| Formula | Symmetry | System | Functional | Remark | Result | observed |
|---|---|---|---|---|---|---|
| HgGa4As4Se | R3m | - | PET-MAD-S 1.6 (machine-learned potential) | - | bulk modulus 60 GPa | - |
| TaSi$_{5}$C$_{6}$ | P3m1, No. 156 | - | DFT (LDA) | - | volume 10.8 Å³ per atom | - |
| TiNbGe | Pmmn, No. 59 | - | PET-OMAD-S (machine-learned potential) | - | shear modulus (Hill average) 55.51 GPa; Young's modulus (Hill average) 147.2 GPa; Poisson's ratio (Hill average) 0.326; longitudinal speed of sound in a polycrystal 5.492 km/s; transverse speed of sound in a polycrystal 2.788 km/s; elastic Debye temperature 365.1 K | - |
| NaRb$_{2}$TlF$_{6}$ | R$\bar{3}$, No. 148 | (0001) biaxial strain, ε = -0.75% | DFT-r2SCAN | - | strain normal to the (0001) plane 0.767 % | - |
| BaSr3Ag4Se6 | Cm | - | r2SCAN+D3(BJ)-ATM | - | electron effective mass 0.19 electron masses | - |
| Au2CuZn | P4/mmm | - | DFT-PBEsol | without LO-TO splitting | highest zone-center phonon 177 cm⁻¹ | - |
| ZrTaSi | I4/mmm, No. 139 | - | DFT-HSE06 | - | volume 18.1 Å³ per atom | - |
| Cu$_{2}$Al$_{2}$Te$_{3}$S | C2, No. 5 | lattice parameters set to Cu$_{2}$Ga$_{2}$Te$_{3}$S values | DFT-HSE06 | - | theoretical smallest direct gap 2.093 eV | - |
| Ca2Cu2BiAs | P-6m2 | - | DFT-r2SCAN | - | theoretical band gap 0.00 eV | - |
| NbAu$_{2}$ | P6/mmm, No. 191 | at 4 GPa | LAK | - | volume 17.7 Å³ per atom | NbAu2 (P6/mmm) at ambient pressure: volume = 16.69 Å³/atom (diffraction) |
| In2B2N3As | Pmm2 | - | PET-OMat-S (machine-learned potential) | - | volume 13.9 Å³ per atom | - |
| WAs$_{2}$ | C2/m, No. 12 | +1% (001) biaxial strain, out-of-plane dimension fixed | CHGNet 0.3.0 (machine-learned potential) | - | lowest optical phonon at the zone centre (negative if imaginary) 68.74 cm⁻¹ | - |
| V3S2 | I4/mmm | - | r2SCAN+D3(BJ) | without LO-TO splitting | highest zone-center phonon 416 cm⁻¹ | - |
| Zn$_{4}$SnSe$_{5}$ | I4/mmm, No. 139 | - | DFT-PBEsol | - | density of states within about 0.2 eV of the Fermi level 0.210 states/eV per atom | - |
| Hf$_{2}$ZrVN$_{4}$ | Pmmm, No. 47 | - | DFT-r2SCAN | - | magnetic moment 0.27 μB per atom | - |
| Ca2InGaN2 | P4mm | - | vdW-DF3-opt1 | - | volume 16.7 Å³ per atom | - |
| Ag$_{6}$Zn | C2/m, No. 12 | - | r2SCAN+SOC | - | density of states within about 0.2 eV of the Fermi level 0.268 states/eV per atom | - |
| SnSSe | I2$_{1}$2$_{1}$2$_{1}$, No. 24 | - | DFT-r2SCAN | without LO-TO splitting | highest zone-center phonon 337 cm⁻¹ | - |
| Al$_{3}$Ga$_{5}$C$_{2}$O$_{8}$ | P1, No. 1 | - | HISS | - | theoretical band gap 5.31 eV | - |
| Cu$_{2}$ZnBr$_{4}$ | P$\bar{4}$2m, No. 111 | - | PBEsol+D3(BJ)-ATM | doubtful | mean electronic relative permittivity 5.058; long-wavelength refractive index (mean over directions) 2.249 | - |
| NaInZrF$_{6}$ | P312, No. 149 | - | r2SCAN+SOC | - | theoretical band gap 4.59 eV | - |
| Pb2ZnSe2Te | P-3m1 | - | PET-MAD-S 1.6 (machine-learned potential) | - | volume 27.1 Å³ per atom | - |
| SrSn$_{4}$ | I4/mmm, No. 139 | - | DFT-PBEsol | - | density of states within about 0.2 eV of the Fermi level 0.466 states/eV per atom; shear modulus (Hill average) 6.36 GPa; Young's modulus (Hill average) 18.17 GPa; elastic constant C11 64.34 GPa; elastic constant C12 48.28 GPa; elastic constant C13 26.48 GPa | - |
| Rb$_{2}$PdF$_{5}$ | P4/mmm, No. 123 | at 5 GPa | HSE12s | - | lowest optical phonon at the zone centre (negative if imaginary) 70.11 cm⁻¹ | - |
| Pb$_{3}$S$_{2}$Se | I4/mmm, No. 139 | - | HSE12 | - | theoretical band gap 0.97 eV | - |
| Sr$_{2}$Ni$_{2}$Ru$_{2}$Si$_{3}$Ge | C2, No. 5 | (001) biaxial strain, ε = -1.5% | DFT-r2SCAN | - | lattice constant a 5.622 Å; lattice constant b 10.72 Å; lattice constant c 5.746 Å; density 6.248 g/cm³; mean distance to the nearest neighbour 2.497 Å; shortest distance from Ru to its first shell of neighbours 2.322 Å | - |
| ordered Hf$_{0.5}$Zr$_{0.5}$O$_{2}$ | I$\bar{4}$m2, No. 119 | at 10 GPa | DFT-PBEsol | - | theoretical smallest direct gap 4.311 eV | - |
| ordered Cs$_{2}$Se$_{0.5}$S$_{2.5}$ | Cm, No. 8 | - | DFT-r2SCAN | - | static dielectric constant 7.3 | - |
| MgInBr$_{2}$Cl | P4/mmm, No. 123 | - | DFT-r2SCAN | - | electron effective mass 0.33 electron masses | - |
| HfZrGe$_{2}$O$_{8}$ | Cmmm, No. 65 | - | DFT-r2SCAN | - | electron effective mass 0.39 electron masses | - |
| L12 Fe3Ga | Pm-3m | -1% biaxial strain in the (001) plane | DFT-PBEsol | - | volume 11.6 Å³ per atom | unstrained Fe3Ga (Pm-3m): volume = 12.67 Å³/atom (diffraction) |
| La$_{5}$YAu$_{4}$Zn$_{2}$ | I4mm, No. 107 | - | DFT-PBEsol | - | longitudinal speed of sound in a polycrystal 3.215 km/s; transverse speed of sound in a polycrystal 1.536 km/s; elastic Debye temperature 176.1 K | - |